Relaxed structures from a DFT study of cubic BN (F-43m) with Zn on 6.25% of the B sites (5.3×10²¹ cm⁻³); periodic array of neutral dopants, at the undoped r2SCAN lattice

They can include metastable forms, forms that only their symmetry keeps from distorting, and reference structures, such as a clean host or a free molecule. Many lattices were held, and may come from another functional.

A doped cell (ZnB15N16, net moment 0.9 μB), relaxed in r2SCAN on the undoped crystal's lattice:
{"group": "I-43m", "cell": {"a": 7.219}, "sites": [["B", "6b", 0, 0, 0.5], ["B", "24g", 0.0038, 0.2532, 0.2532], ["N", "8c", 0.1446, 0.1446, 0.1446], ["N", "24g", 0.1216, 0.1216, 0.6254], ["Zn", "2a", 0, 0, 0]]}
